Crystal & Space group & System & Method & Remark & Result & measured \\
\hline
ordered Sn$_{0.625}$Si$_{0.125}$Ge$_{0.25}$ & Cm, No. 8 & - & HISS & - & alloy formation enthalpy from the C2/m parent compounds Si$_3$Ge and Sn$_3$Ge 26.51 meV per atom & - \\
MoRuIrO$_6$ & P3m1, No. 156 & +0.5% biaxial strain in the (0001) plane & r²SCAN & - & N(E) within ~0.2 eV of E$_F$ 0.247 states/eV per atom; near-E$_F$ spin polarization 10.35 %; max. atomic spin moment m$_s$ 1.367 Bohr magnetons; energy difference ΔE with respect to the unstrained lattice 0.829 meV per atom; avg. in-plane stress (+ = tension) 2.746 GPa & - \\
Sr$_2$Zn$_2$OSe$_2$F$_2$ & I4/mmm, No. 139 & - & PBEsol & doubtful & m$_h$* (harmonic average over directions) 6.630 m_e & - \\
Mn$_3$Ga$_2$Al & Cmmm, No. 65 & - & r²SCAN & without LO-TO splitting & highest optical phonon frequency at Γ 329 cm-1 & - \\
MoTaAlC & P6$_3$mc, No. 186 & - & PET-OMat-S (machine-learned potential) & - & volume 14.1 A^3/atom & - \\
In$_3$Ga$_4$NAs$_6$ & Cm, No. 8 & - & PET-OMat-S (machine-learned potential) & - & volume 24.0 A^3/atom & - \\
RuCu$_3$ & Pm$\bar{3}$m, No. 221 & - & HSE06 & - & formation energy from the elements 0.35 eV atom⁻¹ & - \\
KAuS & Cmcm, No. 63 & - & LDA & - & volume 24.8 A^3/atom & volume 26.89 Å³/atom (diffraction) \\
Mg2AuAs & Fm-3m & - & optB88-vdW & - & isotropic shear modulus μ (Hill approximation) 28.45 GPa; modulus of elasticity (Hill average) 75.33 GPa; elastic constant C$_{11}$ 132.2 GPa; elastic constant C$_{12}$ 40.93 GPa; elastic constant C$_{44}$ 20.53 GPa; Voigt-Reuss-Hill Poisson ratio ν$_{VRH}$ 0.324 & - \\
Sc$_2$Cd & P6$_3$/mmc, No. 194 & - & r²SCAN & - & lowest optical phonon frequency at Γ (imaginary shown as negative) 80.97 cm-1 & - \\
In$_3$Ga$_2$Al$_2$Sb$_7$ & R3m, No. 160 & - & r²SCAN & without LO-TO splitting & highest optical phonon frequency at Γ 322 cm-1 & - \\
VP & P-6m2 & - & HSE06 & doubtful: the average over energy may be far from the value at the Fermi level itself, and can even change the other way & N(E) within ~0.4 eV of E$_F$ 0.271 states/eV per atom & - \\